DFT results

compound; space group; system; expt.; method; remark; result
β-Si3N4; P63/m; -; volume = 10.39 Å³/atom (150 K, diffraction); GFN1-xTB (tight binding); -; volume 11.3 Å³/atom
Sb2O5; Fdd2; +2% biaxial strain in the (001) plane, other dimensions held; -; CAM-B3LYP+SOC; -; theoretical smallest direct gap 5.391 eV
Sc3FeRh2; P4/mmm; -; -; TM; -; "density of states within about 0.2 eV of the Fermi level 0.715 states/eV per atom; largest spin moment on one atom 0.001 μB"
ScZrSi2P2; P4mm; -; -; PET-MAD-S 1.6 (machine-learned potential); without LO-TO splitting; highest zone-center phonon frequency 348 cm-1
rhombohedral Co4P4SeS3; R3; -; -; DFT-LDA; -; hole mass (harmonic mean over directions) 0.487 m_e
trigonal silver aluminate (AgAlO2); P3m1; -; AgAlO2 (Pna21): band gap = 2.83 eV; HSE03; -; theoretical band gap 2.46 eV
WVC2; Pmm2; -; -; hybrid DFT (HSE06); -; "transverse speed of sound in a polycrystal 4.313 km/s; elastic Debye temperature 669.7 K"
trigonal CaScNi2As2 (calcium scandium nickel arsenide); P-3m1; -; -; DFT (PBEsol); -; lowest optical phonon at the zone centre (negative if imaginary) 34.87 cm⁻¹
tetragonal intermetallic PtIn2; I4/mcm; -; -; SevenNet-0 (machine-learned potential); -; formation energy -0.42 eV/atom
tetragonal InAl2P3 (indium aluminum phosphide); I-4m2; -; -; DFT (PBEsol); -; "lowest optical phonon at the zone centre (negative if imaginary) 84.02 cm⁻¹; mean lattice thermal conductivity at 300 K 28.94 W/(m K); lattice thermal conductivity across the c axis at 300 K 33.41 W/(m K); mean lattice thermal conductivity at 300 K with a single isotope of each element 29.00 W/(m K)"
tetrataenite (NiFe); -; +1.2% shear strain between [001] and [100]; unstrained Fe0.5Ni0.5 (alloy, Fm-3m): ordered moment = 2.6 μB (for Fe, neutron diffraction and magnetometry); HISS; doubtful: it relaxed to a cell whose proportions differ from the given one's by over 8%; "density of states within about 0.2 eV of the Fermi level 0.172 states/eV per atom; spin polarisation near the Fermi level 16.36 %; largest spin moment on one atom 3.329 μB; energy relative to the unstrained cell -70.13 meV/atom; shear stress -3.129 GPa"
cubic intermetallic Ti5Rh3; Im-3m; -; -; r²SCAN+rVV10; -; density of states within about 0.2 eV of the Fermi level 1.130 states/eV per atom
LaCu2P2; P-3m1; -; -; DFT (r2SCAN); -; "lattice constant a 3.976 Å; lattice constant c 6.727 Å; density 5.913 g/cm³; mean distance to the nearest neighbour 2.469 Å"
triclinic intermetallic TaNbW2Mo8; P-1; +1.2% biaxial strain in the (100) plane; -; DFT (r2SCAN); -; lowest optical phonon at the zone centre (negative if imaginary) 120.3 cm⁻¹
Li2PbSSe2; Cmc21; -; -; PBE0-1/3; -; volume 25.2 Å³/atom
orthorhombic Li2SiS3; Cmc21; -; -; DFT (PBEsol); -; "lowest optical phonon at the zone centre (negative if imaginary) 85.43 cm⁻¹; mean electronic relative permittivity 4.480; long-wavelength refractive index (mean over directions) 2.117"
tetragonal Cr3WSb8 (chromium tungsten antimonide); P422; -3.6% biaxial strain in the (110) plane, other dimensions held; -; r²SCAN+rVV10; -; theoretical band gap 0.00 eV
orthorhombic Nb2ZrC3 (niobium zirconium carbide); Immm; -; -; DFT (r2SCAN); -; formation energy -0.83 eV/atom
WC-type ruthenium monoboride; -; -; -; DFT (r2SCAN); -; lowest optical phonon at the zone centre (negative if imaginary) 534.1 cm⁻¹
hexagonal BaSnTe (barium tin telluride); P-6m2; -; -; DFT (PBEsol); -; "resistivity times mean free path, ρλ (in the basal plane) 19.57 10⁻¹⁶ Ω m²; resistivity times mean free path, ρλ (along c) 16.75 10⁻¹⁶ Ω m²"
NbCuRhAl; P4mm; -; -; DFT (r2SCAN); -; "density of states within about 0.2 eV of the Fermi level 0.592 states/eV per atom; mean Fermi velocity 4.143 10⁵ m/s; Drude plasma energy (mean over directions) 4.973 eV; Drude plasma energy (in the basal plane) 5.402 eV; Drude plasma energy (along c) 3.978 eV; resistivity times mean free path, ρλ (mean over directions) 10.32 10⁻¹⁶ Ω m²"
rhombohedral FeSnF6 (iron tin fluoride); R-3; -; -; PBEsol+SOC; -; net magnetic moment 0.50 μB/atom
rhombohedral KAlSbH; R3m; -; -; WC; -; lowest optical phonon at the zone centre (negative if imaginary) 85.24 cm⁻¹
tetragonal Cd4MgSeTe4; I-4m2; -; -; DFT (r2SCAN); -; mean electron effective mass 0.12 m_e
monoclinic Cu2GeS3; Cc; +1.5% biaxial strain in the (001) plane, other dimensions held; -; DFT (PBEsol); -; lowest optical phonon at the zone centre (negative if imaginary) 66.56 cm⁻¹
cubic Ba2ZrTiSe6 (barium zirconium titanium selenide); Fm-3m; -; -; MACE-MPA-0 (machine-learned potential); -; "shear modulus (Hill average) 23.04 GPa; Young's modulus (Hill average) 60.40 GPa; elastic constant C11 88.15 GPa; elastic constant C12 35.80 GPa; elastic constant C44 21.16 GPa; Poisson's ratio (Hill average) 0.311"
hexagonal Ba3GaN3 (barium gallium nitride); P63/m; -; -; DFT (PBEsol); -; volume 22.1 Å³/atom
orthorhombic YGaTe2 (yttrium gallium telluride); Amm2; -; -; hybrid DFT (HSE06); -; theoretical smallest direct gap 0.641 eV
antiperovskite Ni3InN; -; -; -; DFT (r2SCAN); -; formation energy -0.14 eV/atom
tetragonal BaPb2SnTe4 (barium lead tin telluride); P4/mmm; -; -; evGW0@PBEsol; -; theoretical smallest direct gap 0.827 eV
tetragonal intermetallic Ni2AuAl; P4/mmm; -; -; hybrid DFT (HSE06); -; volume 12.7 Å³/atom
tetragonal intermetallic ZrNbRe2; P4/mmm; +3.38% shear strain between [100] and [001]; -; PBEsol+DMFT; -; theoretical band gap 0.00 eV